First-principles data

Si at the As position in As1 Au2 Fr1 (No. 11) (site fraction 1/8) was studied in DFT (PBEsol), where its a equals 4.730 Å, its unit-cell parameter b equals 7.541 Å, its cell length c equals 7.789 Å, its mean dopant–neighbour distance over the 4 closest atoms equals 2.358 Å and its atomic volume change ΔΩ/Ω_0 equals 0.121 %.
Within DFT (r2SCAN), Hf at the Ca position (next to 6 Ba and 6 Ca) in Ba2 Ca7 (No. 162) (x_Hf = 14.3%) is found to have an a of 6.757 Å, a cell length c of 9.597 Å, a mean dopant–neighbour distance over the 12 closest atoms of 3.877 Å and an atomic volume change ΔΩ/Ω_0 of -11.23 %.
As2 Cu5 Sb1 Se8 (No. 1) (intermediate defect pair) was studied in DFT (r2SCAN), where its a equals 7.846 Å, its unit-cell parameter b equals 7.824 Å, its cell length c equals 12.51 Å and its d_min(Sb–Sb) equals 4.924 Å.
Within DFT (r2SCAN), P at the Te position (next to 1 Cd and 3 Zn) in Cd3 Hg1 Te6 Zn2 (No. 6) (site fraction 1/12) is found to have an a of 7.773 Å, a unit-cell parameter b of 4.446 Å, a cell length c of 11.05 Å, a mean dopant–neighbour distance over the 4 closest atoms of 2.389 Å and an atomic volume change ΔΩ/Ω_0 of -3.255 %.
Within DFT (r2SCAN), As substituting for Si (site 5 of 8) in GeSi8C (Imm2) (1 in 40) is found to have an a of 3.717 Å, a unit-cell parameter b of 3.704 Å, a cell length c of 26.35 Å, a mean dopant–neighbour distance over the 4 closest atoms of 2.379 Å and an atomic volume change ΔΩ/Ω_0 of 0.077 %.
Within DFT (r2SCAN), Ga at the Al position (next to 5 Al, 4 Ni, 4 Ru and 1 Ti) in Al2 Ni1 Ru2 Ti1 (No. 99) (site fraction 1/8) is found to have an a of 3.027 Å, a cell length c of 8.707 Å, a mean dopant–neighbour distance over the 14 closest atoms of 2.741 Å and an atomic volume change ΔΩ/Ω_0 of 0.041 %.
Within DFT (PBEsol), Cu2 O10 P2 U1 (No. 12) is found to have an a of 14.12 Å, a unit-cell parameter b of 5.775 Å and a cell length c of 5.040 Å. Measurements on it find a = 14.04, b = 5.76, c = 5.028 Å (on the paper's own axes).
Hg3STe2 (Cm) was studied in DFT (r2SCAN), where its a equals 7.740 Å, its unit-cell parameter b equals 13.49 Å and its cell length c equals 7.368 Å.
Ni substituting for Pt (site 3 of 5) in CoPt5 (Amm2) (1 in 30) was studied in DFT (PBEsol), where its a equals 4.522 Å, its unit-cell parameter b equals 2.712 Å, its cell length c equals 14.09 Å, its mean dopant–neighbour distance over the 12 closest atoms equals 2.680 Å and its atomic volume change ΔΩ/Ω_0 equals -0.888 %.
Within DFT (r2SCAN), Ti4Pd4Zn (I4/mmm) is found to have an a of 8.464 Å and a cell length c of 3.836 Å.
Within DFT (PBEsol), Pb at the Sb position in half-Heusler DyPtSb (site fraction 1/8) is found to have an a of 6.553 Å, a mean dopant–neighbour distance over the 4 closest atoms of 2.875 Å and an atomic volume change ΔΩ/Ω_0 of 0.773 %.
Within DFT (r2SCAN), Ge7 S2 Se2 Te3 (No. 8) is found to have an a of 7.703 Å, a unit-cell parameter b of 4.009 Å and a cell length c of 22.99 Å.
Within r2SCAN+rVV10, tantalum triselenide (No. 11) is found to have an a of 9.900 Å, a unit-cell parameter b of 3.505 Å and a cell length c of 10.51 Å. In the lab, TaSe3 (P21/m) shows a = 9.822, b = 3.495 Å (monoclinic layered TaSe3, single crystal, 298 K, single-crystal XRD, on the paper's own axes).
Within DFT (r2SCAN), Fe at the Co position (next to 5 Co, 2 Nb and 6 Ti) in Co6 Nb1 Ti5 (No. 12) (site fraction 1/12) is found to have an a of 7.652 Å, a unit-cell parameter b of 11.79 Å, a cell length c of 4.055 Å, a mean dopant–neighbour distance over the 13 closest atoms of 2.669 Å and an atomic volume change ΔΩ/Ω_0 of 0.051 %.
As substituting for Te in CsRbHgTe (F-43m) (1 in 8) was studied in DFT (r2SCAN), where its a equals 8.798 Å, its mean dopant–neighbour distance over the 8 closest atoms equals 3.776 Å and its atomic volume change ΔΩ/Ω_0 equals -0.870 %.
Sn at the As position in As2 Na1 O7 Sc1 (No. 5) (x_Sn = 10%) was studied in hybrid DFT (HSE06), where its a equals 6.994 Å, its unit-cell parameter b equals 8.772 Å, its cell length c equals 4.885 Å, its mean dopant–neighbour distance over the 4 closest atoms equals 1.954 Å and its atomic volume change ΔΩ/Ω_0 equals 1.520 %.
Cd at the Mo position in wolframite-type magnesium molybdate (site fraction 1/4) was studied in hybrid DFT (HSE06), where its a equals 4.712 Å, its unit-cell parameter b equals 5.843 Å, its cell length c equals 5.059 Å, its mean dopant–neighbour distance over the 4 closest atoms equals 2.181 Å and its atomic volume change ΔΩ/Ω_0 equals 6.830 %.
Within hybrid DFT (HSE06), N at the O position (site 3 of 4) in Ca1 O7 Ti2 Zr1 (No. 5) (site fraction 1/21) is found to have an a of 6.732 Å, a unit-cell parameter b of 9.124 Å, a cell length c of 5.155 Å, a mean dopant–neighbour distance over the 2 closest atoms of 2.045 Å and an atomic volume change ΔΩ/Ω_0 of 0.877 %.
Sc2Pd2Ga (Immm) was studied in DFT (r2SCAN), where its a equals 4.289 Å, its unit-cell parameter b equals 5.473 Å and its cell length c equals 7.702 Å.
Within DFT (r2SCAN), Sc4AgZn2Al (R-3m) is found to have an a of 4.763 Å, a cell length c of 23.34 Å, a crystal density of 4.839 g cm⁻³, an avg. NN distance r_NN of 2.901 Å and a minimum distance between any two atoms of 2.888 Å.
Hg at the Cu position in chalcopyrite CuBS₂ (site fraction 1/8) was studied in DFT (r2SCAN), where its a equals 5.092 Å, its cell length c equals 8.959 Å, its mean dopant–neighbour distance over the 4 closest atoms equals 2.532 Å and its atomic volume change ΔΩ/Ω_0 equals 3.179 %.
Within DFT (r2SCAN), Ge3 Ta4 V1 (No. 15) is found to have an a of 11.23 Å, a unit-cell parameter b of 10.06 Å and a cell length c of 5.005 Å.
Within DFT (r2SCAN), P at the N position in Ag1 Hf2 N1 Zr1 (No. 10) (site fraction 1/6) is found to have an a of 4.523 Å, a unit-cell parameter b of 4.432 Å, a cell length c of 4.495 Å, a mean dopant–neighbour distance over the 6 closest atoms of 2.401 Å and an atomic volume change ΔΩ/Ω_0 of 4.027 %.
Li at the Mo position in Mo1 N1 Ta1 (No. 129) (x_Li = 6.25%) was studied in DFT (r2SCAN), where its a equals 3.073 Å, its cell length c equals 7.801 Å, its average distance from the impurity site to its closest neighbour equals 2.086 Å and its atomic volume change ΔΩ/Ω_0 equals -0.451 %.
Within DFT (r2SCAN), In3 N8 Sc5 (No. 47) is found to have an a of 3.225 Å, a unit-cell parameter b of 6.430 Å and a cell length c of 9.164 Å.
Al2 As4 Ga5 Sb3 (No. 8) was studied in DFT (r2SCAN), where its a equals 7.207 Å, its unit-cell parameter b equals 4.155 Å and its cell length c equals 23.92 Å.
Sn at the Zn position (site 2 of 2) in 4H-zinc monosulfide (site fraction 1/16) was studied in DFT (r2SCAN), where its a equals 3.828 Å, its cell length c equals 12.76 Å, its mean dopant–neighbour distance over the 4 closest atoms equals 2.690 Å and its atomic volume change ΔΩ/Ω_0 equals 3.389 %.
Rh1 Y1 Zn1 (No. 157) was studied in DFT (r2SCAN), where its a equals 7.100 Å and its cell length c equals 3.864 Å.
P at the S position in F1 Ga1 S1 (No. 58) (site fraction 1/8) was studied in HSE06+D3, where its a equals 5.072 Å, its unit-cell parameter b equals 11.53 Å, its cell length c equals 3.682 Å, its mean dopant–neighbour distance over the 3 closest atoms equals 2.322 Å and its atomic volume change ΔΩ/Ω_0 equals 0.096 %.
N substituting for O (next to 2 Sc, 1 V and 1 Zn) in ScZnVO4 (Imma) (1 in 16) was studied in DFT (r2SCAN), where its a equals 5.937 Å, its unit-cell parameter b equals 6.145 Å, its cell length c equals 8.581 Å, its mean dopant–neighbour distance over the 4 closest atoms equals 2.020 Å and its atomic volume change ΔΩ/Ω_0 equals 0.448 %.
Within DFT (r2SCAN), vanadium at the Ta position in N4 Ta1 Ti2 Zr1 (No. 10) (site fraction 1/4) is found to have an a of 5.329 Å, a unit-cell parameter b of 3.080 Å, a cell length c of 5.349 Å, a mean dopant–neighbour distance over the 6 closest atoms of 2.186 Å and an atomic volume change ΔΩ/Ω_0 of -0.629 %.
Within DFT (r2SCAN), Ga1 Mo1 O3 (No. 15) (remark: not the ground state) is found to have an a of 10.80 Å, a unit-cell parameter b of 9.155 Å, a cell length c of 5.714 Å, a crystal density of 5.481 g cm⁻³, an avg. NN distance r_NN of 1.882 Å and an interaxial angle β in the conventional cell of 113.6 deg.